MoZnInF6 [P312], neutral Zn interstitial, 27-atom cell
functional: HSE
calculated largest Eg near the Fermi energy: 2.786 eV
calculated gap between the highest occupied and lowest unoccupied levels: 2.786 eV
total spin magnetic moment of the cell: 9 Bohr magnetons
largest local magnetic moment (spin contribution): 1.979 Bohr magnetons

Al1 Cu3 [P3m1], (11-20) slab, 5.3-Å-thick slab
functional: r2SCAN+D4
surface formation energy: 1.78 J m-2

Fe4 Ga4 Y3 [I-43m], (001) slab, 10.9-Å-thick slab
functional: GGA-PBEsol
remark: doubtful
work function φ: 4.56 eV

S4 Sn1 Te1 [P2/m], two-dimensional structure, number of layers: 4
functional: r2SCAN+D3(BJ)
electron affinity: 5.18 eV

Co2 Ni2 Pd2 Si3 [Amm2]
functional: SevenNet-0 (machine-learned potential)
formation energy per atom: -0.58 eV per atom

Al1 Ga2 V2 [P1]
functional: r²SCAN
mass density: 6.247 g/cm3
average nearest-neighbour interatomic distance: 2.602 Å
average distance between Al and its 12 nearest neighbours: 2.760 Å
average distance between Ga and its 12 nearest neighbours: 2.747 Å

Al1 Sc2 Y1 [P4mm], (110) slab, 11.7-Å-thick slab
functional: BEEF-vdW
average DOS within approximately ±0.2 eV of the Fermi level: 1.440 states/eV per atom

Nb3 S5 [P1], Ti(Nb) defect (site 3 of 6), 1/12 substitution
functional: PET-MAD-S 1.6 (machine-learned potential)
substitution energy E_sub: -0.37 eV

SrCrO4 (strontium chromate(VI)) [Imma]
functional: GGA-PBEsol
volume: 14.9 Å³/atom
observed: SrCrO4 (P21/c): volume = 14.26 Å³/atom (diffraction)

Li1 Lu1 S1 Te1 [P3m1]
functional: HSE
volume: 25.6 Å³/atom

As10 Au3 Ba6 Cu9 Zn2 [C2], closely spaced impurity pair
functional: SG4
remark: doubtful: it includes the strain energy of another functional's geometry
pair interaction energy E_int (negative values indicate attraction): -0.054 eV

pyrite-type plumbic oxide, Pt(Pb) defect, 1/8 substitution
functional: r2SCAN+rVV10
substitution energy E_sub: 1.23 eV